Within PET-OMAD-S (machine-learned potential), NbGeCSi (P3m1) is found to have a compression modulus of 122 GPa. Ge3Hf3N8 (No. 6) was studied in MACE-MPA-0 (machine-learned potential), where its compression modulus equals 87 GPa. Fe7Mn (No. 65) was studied in PET-OMat-S (machine-learned potential), where its compression modulus equals 141 GPa. W2MoO9 (Cmmm) was studied in vdW-DF-cx, where its compression modulus equals 176 GPa. Within PET-MAD-S 1.6 (machine-learned potential), AgGeKS3 (No. 4) is found to have a compression modulus of 23 GPa. Within PET-OMAD-S (machine-learned potential), Mg3Na2Te4 (No. 215) is found to have a compression modulus of 27 GPa. Within PET-OMAD-S (machine-learned potential), GeSi7W3Zr (No. 107) is found to have a compression modulus of 188 GPa. In experiments on AsGa (F-43m), the bulk modulus is 74.8 GPa (single crystal, 300 K, from single-crystal elastic constants). Within PBE, ZB AsGa is found to have a compression modulus of 62 GPa. When Pd (Fm-3m) is measured, the bulk modulus is 180.8 GPa (300 K). Within LDA, face-centered cubic Pd is found to have a compression modulus of 226 GPa. InN4ScY2 (No. 67) was studied in PET-OMat-S+D3(BJ) (machine-learned potential), where its compression modulus equals 166 GPa. In the lab, BP (zinc blende, F-43m) shows a bulk modulus of 173 GPa (elastic measurements). Within PBE+D4, wurtzite BP (No. 186) is found to have a compression modulus of 170 GPa. As measured, Cd (P63/mmc) at ambient pressure has a bulk modulus of 47.1 GPa. Within MACE-MPA-0 (machine-learned potential), fcc Cd (under 8 GPa) is found to have a compression modulus of 87 GPa.